ikunolite (Bi₄S₃) (R-3m) by r²SCAN+rVV10 → atomic volume 29 Å3/atom [experimental value: volume = 27.83 Å³/atom (diffraction)]
monoclinic C₁₀H₂₄P₂O₄ (C2/m) by rVV10 → cell length b 8.627 Å, density 1.208 g cm⁻³, average nearest-neighbor distance 1.213 Å, shortest O nearest-neighbour distance 1.270 Å, distance from O to its farthest first-shell neighbor 1.270 Å
Cs2InF5 (P4/mmm), +0.75% biaxial strain in the (001) plane by HSE → atomic volume 25 Å3/atom
hexagonal Ti₄PbSiN₂ (P-6m2), in the unit cell of Ti₄SnSiN₂ by r²SCAN → second-order elastic constant C33 294.4 GPa, second-order elastic constant C44 107.0 GPa, Hill-averaged Poisson ratio 0.288, longitudinal acoustic velocity (polycrystalline average) 6.433 km s⁻¹, aggregate shear-wave velocity VS 3.509 km s⁻¹, θD^el 491.9 K